[r2SCAN] monoclinic Ir₅Mo₄Ge (P2₁): magnetic moment = 0.00 μB/atom
[r²SCAN+rVV10] InAlSe3 (Cmc21): E_f = -0.84 eV atom⁻¹
[HSE06] MgBeTe2 (I-42d): calculated bandgap energy = 2.86 eV
[PBEsol] tetragonal Ti₄HfMnN₅ (P4/nmm) (remark: the magnetic order is undecided): maximum magnetic moment on an individual atom = 0.22 μ_B, magnetization = 0.02 T, spin polarization ratio at the Fermi energy (absolute value) = 1 %, energy of the lowest non-ferromagnetic order relative to the ferromagnetic state = 1 meV per magnetic atom
[r2SCAN] cubic Zn₃Hf (Pm-3m): shear modulus μ = 37.5 GPa
[r2SCAN] monoclinic Zr₃InN₅ (C2/m): calculated E_g (direct) = 0.12 eV
[r²SCAN+rVV10] triclinic Ta₃SiBi₂ (P1): atomic volume = 23.1 Å3/atom
[r2SCAN] CuFeSe2 (I-42d): atomic volume = 21.1 Å3/atom; vs expt.: CuFeSe2 (P-42c): volume 21.12 Å³/atom (diffraction)